{"compound": "NaLiO", "space_group": "P6_3/mmc, #194", "system": "neutral native O interstitial, 24-atom supercell, elemental reference states", "method": "PBE", "formation energy [eV]": -0.29}
{"compound": "RhCoPtAl3", "space_group": "Immm", "method": "PBEsol", "formation energy [eV per atom]": -0.85}
{"compound": "fluorite-type cobalt disilicide(110) surface", "space_group": "Fm-3m, #225", "system": "9.4 Å thick film", "method": "PBEsol", "work function [eV]": 4.93, "observed": "CoSi2 (Fm-3m): work function 4.62 eV (polycrystal)"}
{"compound": "Ti5NiBPb2", "space_group": "Amm2, #38", "method": "MACE-MPA-0 (machine-learned potential)", "elastic Debye temperature [K]": 311.7}
{"compound": "ScTaB4", "space_group": "Pmmm, #47", "method": "PBE", "lattice constant a [Å]": 3.100, "lattice constant b [Å]": 3.395, "lattice constant c [Å]": 5.383}
{"compound": "ZrPtS2Se2", "space_group": "Pm, #6", "system": "2D sheet, 2-layer-thick film", "method": "r2SCAN+D3(BJ)", "remark": "doubtful", "ionization energy [eV]": 6.13}
{"compound": "FeCoB2", "space_group": "Pmn2_1, #31", "method": "PBE", "lattice constant a [Å]": 2.988, "lattice constant b [Å]": 5.308, "lattice constant c [Å]": 3.957, "density [g/cm³]": 7.216, "mean distance to the nearest neighbour [Å]": 1.957, "shortest distance between two atoms [Å]": 1.808}
{"compound": "B2 CoFe", "system": "neutral vacancy on the Co sublattice, Co-rich limit, 32-atom supercell", "method": "PBE", "formation energy [eV]": 1.56}
{"compound": "chalcopyrite AgGaS2", "space_group": "I-42d", "method": "LDA", "volume [Å³ per atom]": 20.5, "observed": "volume 21.15 Å³/atom (diffraction)"}
{"compound": "LaBi2", "space_group": "Cmce, #64", "method": "PBEsol", "remark": "doubtful", "density of states within about 0.4 eV of the Fermi level [states/eV per atom]": 0.455}
{"compound": "ordered SrHf0.5Ti0.5O3", "space_group": "Fm-3m, #225", "method": "PBE", "formation energy [eV per atom]": -3.26}
{"compound": "BaCuNiAs2(100) surface", "space_group": "I-4m2, #119", "system": "4.2 Å thick film", "method": "PBE", "density of states within about 0.2 eV of the Fermi level [states/eV per atom]": 0.600}
{"compound": "InSbTe3", "system": "Pb substituting for Sb in a sheet, 14.3% Pb", "method": "PBEsol", "remark": "doubtful", "work function [eV]": 4.88}
{"compound": "ordered InAs0.5Sb0.5", "space_group": "R-3m, #166", "method": "PBE", "lattice constant a [Å]": 4.125, "lattice constant c [Å]": 21.49, "density [g/cm³]": 6.706, "mean distance to the nearest neighbour [Å]": 2.928, "shortest distance between two atoms [Å]": 2.872}
{"compound": "Sc2O2S (scandium oxysulfide)", "space_group": "P6_3/mmc, #194", "method": "r2SCAN", "lattice constant a [Å]": 3.537, "lattice constant c [Å]": 12.57, "observed": "a = 3.52, c = 12.519 Å (diffraction)"}
{"compound": "AlBN2(11-20) surface", "space_group": "P3m1, #156", "system": "4.3 Å thick film", "method": "HSE06", "electron affinity [eV]": 2.63}
{"compound": "Ca2NF (calcium nitride fluoride)", "space_group": "R-3m, #166", "system": "(11-20) surface plane, 5.3 Å thick film", "method": "HSE06@PBE", "ionization energy [eV]": 3.42}
{"compound": "Ge2BiSbTe5(010) surface", "space_group": "Cm, #8", "system": "12.3 Å thick film", "method": "TPSS", "ionization energy [eV]": 4.71}
{"compound": "Ta7TiC8", "space_group": "Pmmm, #47", "system": "substitutional W on the Ta site (site 3 of 4), 14.3% W substitution", "method": "PBE", "density of states within about 0.4 eV of the Fermi level [states/eV per atom]": 0.337}
{"compound": "Cd2PbHg3S3Se3", "space_group": "P31m, #157", "method": "PBEsol", "remark": "doubtful: it includes the strain energy of another functional's geometry", "energy of mixing from CdHgSSe and PbHgSSe in the P3m1 structure [meV/atom]": -5.892}
{"compound": "CaBGeP", "system": "thin (100)-oriented layer, thickness: approx. 8 Å, indexing: ordered cell", "method": "LDA", "work function [eV]": 3.93}
{"compound": "tetragonal thallium indium diselenide", "system": "substitutional Zn on the In site, 1 in every 8 substituted", "method": "PBEsol", "substitution energy [eV]": 0.56}
{"compound": "AlN (aluminum nitride)", "space_group": "P-6m2, #187", "system": "2D sheet, 3-layer-thick film", "method": "SCAN", "calculated smallest direct gap [eV]": 3.664, "observed": "AlN (F-43m): smallest direct gap 5.93 eV (film, spectroscopic ellipsometry)"}
{"compound": "monoclinic gallium oxide(100) surface", "system": "17.7 Å thick film", "method": "HSE06@PBE", "electron affinity [eV]": 4.11, "observed": "electron affinity 4 eV (single crystal, (100) face, photoemission spectroscopy)"}
{"compound": "Al2O3 (alumina)", "system": "thin (0001)-oriented layer, thickness ~9 Å, Sc replacing the outermost Al atoms", "method": "SCAN", "electron affinity [eV]": 0.78}
{"compound": "Al4In2P3As3", "space_group": "Cm, #8", "method": "PBE", "calculated band gap [eV]": 1.20}
{"compound": "B2 rhodium aluminide(110) surface", "space_group": "Pm-3m, #221", "system": "12.7 Å thick film", "method": "PET-OMAD-S (machine-learned potential)", "surface energy [J/m²]": 1.90}
{"compound": "CdI2-type magnesium chloride", "system": "substitutional Se on the Cl site, 1-in-36 doping, with +1% equibiaxial strain parallel to (0001)", "method": "PBEsol+D3(BJ)", "net spin moment of the cell [μB]": 1, "largest spin moment on one atom [μB]": 0.737}
{"compound": "C49 titanium disilicide(001) surface", "system": "3.6 Å thick film", "method": "PBEsol", "calculated band gap [eV]": 0.00, "observed": "bulk TiSi2 (C49, Cmcm): band gap 0 eV (metallic, no gap)"}
{"compound": "vanadium dioxide(R)", "system": "(100) surface plane, 11.3 Å thick film", "method": "r2SCAN+rVV10", "remark": "doubtful: it includes the strain energy of another functional's geometry", "surface energy [J/m²]": 0.95}
{"compound": "Y8BiSb3S6", "space_group": "P-6m2, #187", "method": "PBEsol", "energy of mixing from Y4Sb2S3 and Y4Bi2S3 in the P-6m2 structure [meV/atom]": 4.613}
{"compound": "MoSeTe", "space_group": "P-3m1, #164", "system": "2D sheet, 2-layer-thick film", "method": "rev-vdW-DF2", "electron affinity [eV]": 3.77}